Calculated properties

We ran DFT-PBEsol on a sheet of Fe4SeS3 (remark: doubtful: the cell and its end members may not have kept one structure) and found that its mixing enthalpy ΔH_mix with respect to FeS and FeSe in the same 2D structure is -4.047 meV atom⁻¹. When the Co₂CSe(100) surface in Pmn2₁, #31 (film thickness 4.2 Å) is calculated with PW91, the vacuum work function is 5.0 eV. When neutral antisite Ru on the Rh sublattice (RuRh) in Ru₂RhNiAl₄ in R3̄m, #166 (relative to the pure elements, supercell of 32 atoms) is calculated with revPBE (remark: doubtful: it includes the strain energy of another functional's geometry), the ΔEf is 0.8 eV. When a Te substitutional on Br (TeBr) in Cs₂SnBr₂I₄ in I4/mmm, #139 (1 of 8 replaced) is calculated with DFT-PBE (remark: doubtful: the moment doesn't fit the electron count, so bands are partly filled on this k-mesh), the calculated maximum gap around the Fermi energy is 0.380 eV and the calculated highest occupied to lowest unoccupied eigenvalue gap is 0.000 eV. Measurements on Cs2SnBr2I4 (alloy, Fm-3m) find a band gap of 1.4 eV (film, from diffuse reflectance spectra). We ran DFT-PBEsol on the beta-bismuth trifluoride(010) surface (film thickness 7.2 Å) and found that its average nearest-neighbor distance is 2.240 Å, its film thickness t from the outermost nuclear positions is 6.245 Å and its shortest interatomic distance is 2.224 Å. When cadmium selenite in Pnma, #62 is calculated with DFT-HSE06, the calculated energy gap is 4.7 eV. We ran LAK on a Sb substitutional on Sn (SbSn) (site 6 of 6) in ordered Sn₀.₃₇₅Ge₀.₆₂₅ in Pm, #6 (8.33% Sb doping) and found that its average DOS within approximately ±0.4 eV of the Fermi level is 0.159 states/eV per atom. When neutral antisite Pd on the Ni sublattice (PdNi) (next to 4 Ni and 8 Pd) in Pd₂Ni₃ in I4/mmm, #139 (25-atom host supercell, Pd-rich regime) is calculated with PET-OMat-S (machine-learned potential), the ΔEf is 0.1 eV.